Simulation summary

* CoCrZrO5 [Cc]: r²SCAN+U density 5.34 g/cm³, energy above competing phases 147 meV/atom
* LiI (lithium iodide) [P6_3mc]: HSE06 computed band gap 5.40 eV [experimental value: LiI (P63mc): optical gap = 6.12 eV (film, exciton spectrum)]
* AlMoO3(PO4) [P1]: r²SCAN+rVV10 density 3.06 g/cm³, energy above competing phases 35 meV/atom, cohesive energy 5.86 eV/atom
* Ag2HfO3 (silver hafnium oxide) [R3c]: r2SCAN energy of formation -1.94 eV per atom
* Mn2VTe5 (manganese vanadium telluride) [C2/m]: r²SCAN+rVV10 density 6.44 g/cm³, energy above competing phases 38 meV/atom, cohesive energy 3.51 eV/atom, states at Fermi level 0.45 per eV per atom
* Li2MgTi3Sb2Te3 [R3m]: r2SCAN density 5.22 g/cm³, energy above competing phases 101 meV/atom, cohesive energy 3.58 eV/atom, states at Fermi level 0.11 per eV per atom
* Ni11Sb (nickel antimonide) [P-3m1]: r2SCAN energy of formation 0.01 eV per atom
* NaMoSi2O6 [P-1]: r2SCAN energy of formation -2.58 eV per atom
* MgBeW2N4 (magnesium beryllium tungsten nitride) [R3m]: r2SCAN net moment 0.00 μB per atom
* U-Ir-Zn compound U2Ir3Zn [P6_3/mmc]: r2SCAN bulk modulus 196 GPa
* Cd5InSb2As3(11-1) surface [Cc]: r²SCAN+rVV10 surface energy 0.64 J/m²
* Fe-Ni-Pt compound Fe4Ni2Pt [I4_1/amd]: r2SCAN net moment 1.92 μB per atom
* In2N [P3m1]: r2SCAN density 6.90 g/cm³, cohesive energy 3.21 eV/atom, states at Fermi level 0.23 per eV per atom
* B2 LaIn: r2SCAN net moment 0.00 μB per atom
* Ca7B2 (calcium boride) [R-3]: r2SCAN volume 35.1 Å³ per atom
* FeBe3 [Pm-3m], no spin: r2SCAN volume 8.2 Å³ per atom
* Cr2Ga2C (chromium gallium carbide) [P6_3/mmc]: r2SCAN bulk modulus 138 GPa
* AlSbO3S [P-1]: r²SCAN+rVV10 computed band gap 1.67 eV
* Cd2Ga3P3Se2 [Cmc2_1], no spin: r²SCAN+rVV10 volume 23.1 Å³ per atom
* ThC (thorium carbide) [Cm]: r2SCAN volume 19.2 Å³ per atom [experimental value: ThC (Fm-3m): volume = 24.46 Å³/atom (diffraction)]
* CoGaSn2Sb3 (cobalt gallium tin antimonide) [Pmn2_1]: r²SCAN+rVV10 computed band gap 0.00 eV
* BiRuTcO6 (bismuth ruthenium technetium oxide) [R3]: r2SCAN computed least direct gap 0.45 eV
* V(OH)2 [P-3m1]: r²SCAN+U energy of formation -1.53 eV per atom
* Fe-Co-Pd compound FeCo2Pd [P4/mmm]: r2SCAN density 9.43 g/cm³, energy above competing phases 62 meV/atom, cohesive energy 4.62 eV/atom, states at Fermi level 0.59 per eV per atom